DFT results

Formula  Space group  System  lab value  Functional  Remark  Result
Ti5Co4Cu  P4/mmm  (110) surface, 8.3 Å film  -  EAM (force field)  -  specific surface energy 1.68 J/m^2
As2OS2  #1  -  -  r2SCAN+D3(BJ)  -  calculated E_g 1.27 eV
Ge2Si5C  P3m1  neutral C-on-Si antisite (site 4 of 5), 32-atom cell  -  r2SCAN meta-GGA  -  DOS near E_F (about ±0.4 eV) 0.075 states/eV per atom
U2PN2  #164  -  ordered moment 1.7 μB (for U, 4.2 K)  PBEsol+SOC  -  DOS near E_F (about ±0.2 eV) 2.199 states/eV per atom; maximum atom-resolved spin moment 0.393 μ_B; magnitude of the largest atomic orbital magnetic moment 0.590 μ_B
Ir3Fe  #221  -  -  AM05  -  DOS near E_F (about ±0.4 eV) 1.137 states/eV per atom; maximum atom-resolved spin moment 0.001 μ_B
(11-20) ZnSrO2 surface  #166  5.7 Å film  ZnSrO2 (Pnma): band gap 3.95 eV (nanostructure, optical absorption edge)  HSE06 hybrid DFT  -  calculated minimum direct band gap 3.692 eV
La5GeSe4  #87  -  -  r2SCAN-L  -  DOS near E_F (about ±0.4 eV) 0.508 states/eV per atom
Al2InSc4N7  #166  -  -  r2SCAN meta-GGA  -  unit cell dimension a 3.119 Å; unit-cell parameter c 53.24 Å
Mo2WNb  #123  neutral Nb vacancy, 32-atom cell  -  DFT (PBEsol)  -  DOS near E_F (about ±0.4 eV) 0.655 states/eV per atom
Co3Cr  #221  Cr-site Nb, 1 in 8  -  MS1  -  DOS near E_F (about ±0.4 eV) 0.784 states/eV per atom; spin polarisation of the electronic states near the Fermi level -17.14 %; maximum atom-resolved spin moment 1.309 μ_B
Mg2PdBi  P4/mmm  neutral Pd-on-Bi antisite, 32-atom cell  -  r2SCAN meta-GGA  -  DOS near E_F (about ±0.4 eV) 0.326 states/eV per atom
MgBa2F6  #139  -  -  WC  -  average electron effective mass 0.50 m₀
Ir2SrO6  #162  Ir-site Fe, 1 in 6  -  DFT (PBEsol)  -  DOS near E_F (about ±0.4 eV) 0.633 states/eV per atom; spin polarisation of the electronic states near the Fermi level 3.84 %; maximum atom-resolved spin moment 1.881 μ_B
Ni4Zr3Si4  #71  neutral Zr vacancy (12-fold site), 33-atom cell, from the pure elements  -  r2SCAN+rVV10+SOC  doubtful: it includes the strain energy of another functional's geometry  E_form 4.60 eV
Ba2OHI  C2/m  (100) surface, 12.2 Å film  -  r2SCAN+D3(BJ)-ATM  -  specific surface energy 0.42 J/m^2
RhPd3As8  R-3  -  -  MS0  -  DOS near E_F (about ±0.4 eV) 0.292 states/eV per atom